Simulation summary

MgBe2N2 in P-3m1 by TASK => calculated band gap 5.5 eV
Sr5Bi2O2 in P4/mmm by DFT-HSE06 => calculated band gap 1.2 eV
CsLa3O5 in Pnma by HSEsol => calculated band gap 5.0 eV
LiNdTi2O6 in Pmc21 by DFT-HSE06 (remark: 4f levels left out) => calculated band gap 4.7 eV
CuAu8 in I4/mmm by DFT-r2SCAN => calculated band gap 0.0 eV
LaY2Te4 in Cmcm by r2SCAN+rVV10 => calculated band gap 0.0 eV
Ba16Zr3Ti12IrO48 in R3m by DFT-HSE06 => calculated band gap 1.6 eV
Cu3Nb2O8 in P-1 by r2SCANh => calculated band gap 2.6 eV; vs experimental value: Cu3Nb2O8 (P-1): band gap = 2.5 eV (film, 145 nm, 295 K, UV-vis absorption edge)
calcio-olivine (Ca2SiO4) by DFT-HSE06 => calculated band gap 6.0 eV
CaZrTi2O7 in P-1 by DFT-HSE06 => calculated band gap 4.7 eV
SrAl2S4 in Cccm by DFT-HSE06 => calculated band gap 5.0 eV
HgGa4As4S in R3m by DFT-HSE06 => calculated band gap 1.1 eV